When Li2PuF8 [C2/m] is calculated with r2SCAN meta-GGA, the magnetic moment is 0.18 μB/atom.
When CsS₂O₄ [P2₁/c] is calculated with r2SCAN meta-GGA, the mean Bader charge (Cs) is 0.93 e, the mean Bader charge (S) is 2.26 e and the mean Bader charge (O) is -1.36 e.
When SrCaPd2In4 [Amm2] is calculated with r2SCAN meta-GGA, the reflectance (450 nm) is 53 %, the reflectance (550 nm) is 52 %, the reflectance (633 nm) is 53 % and the reflectance (650 nm) is 54 %.
When Ag₃Zn₄Ga [P4/mmm] is calculated with r2SCAN meta-GGA, the colour CIELAB (L*) is 94, the colour CIELAB (a*) is -1, the colour CIELAB (b*) is 3 and the colour CIELAB (C*) is 3.
When LaNi₂ [I4₁/amd] is calculated with r2SCAN meta-GGA, the interband ε2 (3 eV) is 18 and the interband ε2 (5 eV) is 5.1.
When CaInGe [C2/m] is calculated with r2SCAN meta-GGA, the quadrupole coupling size (In) is 96.7 MHz, the highest NQR line (In) is 15.2 MHz, the field gradient Vzz (Ge) is 8.49 ×10²¹ V/m², the field gradient's asymmetry (Ge) is 0.20, the quadrupole coupling size (Ge) is 40.2 MHz and the highest NQR line (Ge) is 6.69 MHz.
We ran r2SCAN meta-GGA on Co₂ZrIn [Fm3̄m] and found that its reflectance (450 nm) is 51 %, its reflectance (550 nm) is 47 %, its reflectance (633 nm) is 45 % and its reflectance (650 nm) is 45 %.
We ran r2SCAN+rVV10 on LaPaTe4 [P21/m] and found that its largest spin moment within a sphere is 1.03 μB.
We ran r2SCAN meta-GGA on Nb₅Rh₆Au [Immm] and found that its permittivity at 633 nm (ε1) is -1.5 and its permittivity at 633 nm (ε2) is 33.
When Y₄Au₅Zn₃ [Pm] is calculated with r2SCAN meta-GGA, the states at the Fermi level per eV per atom of its element (Y 4d) is 0.92, the states at the Fermi level per eV per atom of its element (Au 5d) is 0.057 and the states at the Fermi level per eV per atom of its element (Zn 3d) is 0.007.
We ran r2SCAN+rVV10 on germanium ditelluride (GeTe₂) [C2/c] and found that its mean Bader charge (Ge) is 0.45 e and its mean Bader charge (Te) is -0.22 e.
When EuWF₆ [C2/m] is calculated with r2SCAN+U, the formation energy is -3.25 eV/atom.
We ran r2SCAN+rVV10 on C6H6BrNO2 [P21/c] and found that its volume is 10.6 Å³/atom. Experimentally, it has a volume of 11.33 Å³/atom (293 K, diffraction).
We ran r2SCAN meta-GGA on FeCo₃ [Pm3̄m] and found that its magnetic moment is 2.04 μB/atom.
When LaY₄As₅ [C2/m] is calculated with r2SCAN+rVV10, the elastic constant (C46) is -15.6 GPa.
When Y2Rh5SnB2 [P4/mbm] is calculated with r2SCAN meta-GGA, the mean interband ε2 from 800 to 2500 nm is 31.
When C₁₃H₁₈ClNO [P1̄] is calculated with r2SCAN + spin-orbit coupling, the valence spin splitting is 0.00 meV, the valence spin splitting coefficient α is 0.00 eV Å, the conduction spin splitting is 0.00 meV and the conduction spin splitting coefficient α is 0.00 eV Å.
When V₂MnFe [P4/mmm] is calculated with r2SCAN meta-GGA, the site moments (V) is -1.86 μB, the site moments (Mn) is 2.90 μB and the site moments (Fe) is 2.65 μB.
We ran r2SCAN meta-GGA on Sc₃Am(BO₃)₄ [C2] and found that its site moments (Am) is 5.50 μB.
When RhCuZn4 [Cmcm] is calculated with r2SCAN meta-GGA, the field gradient Vzz (Rh) is 1.69 ×10²¹ V/m², the field gradient's asymmetry (Rh) is 0.37, the field gradient Vzz (Cu) is 2.16 ×10²¹ V/m², the field gradient's asymmetry (Cu) is 0.11, the quadrupole coupling size (Cu) is 11.5 MHz and the highest NQR line (Cu) is 5.75 MHz.
When Hg₃CdSe₄ [I4̄2m] is calculated with r2SCAN+rVV10, the states at Fermi level with spin-orbit coupling is 0.00 per eV per atom.
We ran r2SCAN meta-GGA on Zr₅MoRu₄ [P4/mmm] and found that its mean Bader basin volume (Zr) is 13.4 Å³, its mean Bader basin volume (Mo) is 21.6 Å³ and its mean Bader basin volume (Ru) is 21.8 Å³.
We ran r2SCAN meta-GGA on Ba₅SrO₆ [C2/m] and found that its distance to the next valence band is 0.04 eV.
When Y₆NiRh₅ [Cmmm] is calculated with r2SCAN meta-GGA, the volume is 19.8 Å³/atom.